Simulation summary

When tetragonal TlS [I4/mcm] is calculated with GGA-PBEsol, the volume is 25 Å³ per atom. Measurements on it find a volume of 25.76 Å³/atom (diffraction). When As5 B1 Ga2 In2 [Cm] is calculated with MACE-MPA-0 (machine-learned potential), the volume is 24 Å³ per atom. When Se3 Sn3 Te1 [P21/m] is calculated with DFT-LDA, the volume is 28 Å³ per atom. When ZrTi2SnSe8 [C2/m] is calculated with rVV10, the volume is 25 Å³ per atom. When BaNb2O6 [Pbam] is calculated with r2SCAN meta-GGA, the volume is 14 Å³ per atom. When BaNb2O6 (P21/c) is measured, the volume is 13.86 Å³/atom (diffraction). We ran HSE06 hybrid DFT on Al1 La2 O6 Sc1 [R-3] and found that its volume is 12 Å³ per atom. We ran PET-MAD-S 1.6 (machine-learned potential) on Au2 Ge1 Mg1 S3 Se1 [Cm] and found that its volume is 23 Å³ per atom. When B2 Ca1 Ir2 [Fddd] is calculated with GGA-PBEsol, the volume is 14 Å³ per atom. Experiment gives it a volume of 14.59 Å³/atom (diffraction). When B2 Hg1 O6 Sn1 [R-3] is calculated with SCAN+rVV10, the volume is 11 Å³ per atom. We ran PET-OMat-S (machine-learned potential) on Nb1 Ta1 Zr1 [Cm] and found that its volume is 20 Å³ per atom. When Co3 Ti1 [P63/mmc] is calculated with GGA-PBEsol, the volume is 11 Å³ per atom. Experimentally, Co3 Ti1 (Pm-3m) has a volume of 11.38 Å³/atom (diffraction). When P6 Sc5 Zr1 [C2/m] is calculated with r2SCAN meta-GGA, the volume is 19 Å³ per atom. When Br6 Ge2 Sc6 Si1 [C2/m] is calculated with r²SCAN+D3(BJ), the volume is 24 Å³ per atom. When Al2 Ba1 Ga2 O7 [P63/m] is calculated with HSE06 hybrid DFT, the volume is 12 Å³ per atom. We ran r2SCAN meta-GGA on Cu3 Pt4 W1 [I4/mmm] and found that its volume is 14 Å³ per atom. When CsRbMgFeH6 [P3m1] is calculated with SG4, the volume is 15 Å³ per atom. We ran r²SCAN+SOC on Mo3 Ti2 [R-3m] and found that its volume is 16 Å³ per atom. We ran r2SCAN meta-GGA on Al5 N6 Sc1 [P31m] and found that its volume is 11 Å³ per atom. We ran MS2 on As2 P1 Sc4 Se1 [P4/mmm] and found that its volume is 20 Å³ per atom. We ran rVV10 on Nb1 Ta1 Te8 V1 W1 [Cm] and found that its volume is 27 Å³ per atom. When fluorite NpO2 is calculated with GGA-PBEsol, the volume is 13 Å³ per atom. As measured, NpO2 (Fm-3m) has a volume of 13.37 Å³/atom (diffraction). When Na1 Pb2 Rb1 Sb2 [Cm] is calculated with r2SCAN meta-GGA, the volume is 37 Å³ per atom. We ran HSE06+D3 on Lu1 O12 Sb5 Te1 [P1] and found that its volume is 15 Å³ per atom. When Sb2 Zn1 Zr6 [P-62m] is calculated with GGA-PBEsol, the volume is 21 Å³ per atom.